Computed values

## In2AlGaS6 (P1)
PBE results
calculated smallest direct gap: 1.550 eV

## keatite (O2Si)
PBEsol results
calculated smallest direct gap: 5.613 eV
measured: O2Si (P42/mnm): optical gap 8.75 eV (single crystal, 290 K, optical absorption threshold)

## AlB5N6 (R3), uniaxial [0001] strain of +2%, laterally clamped
PBE results
calculated smallest direct gap: 5.590 eV

## Ga6NP5 (C222), biaxially strained by +2.4% in the (001) plane
HSE06@PBE results
calculated smallest direct gap: 1.272 eV